First-principles data

We ran SevenNet-0 (machine-learned potential) on KHF2 [No. 194] and found that its bulk elastic modulus is 19 GPa. Measurements on KHF2 (I4/mcm) find a bulk modulus of 25.1 GPa (powder).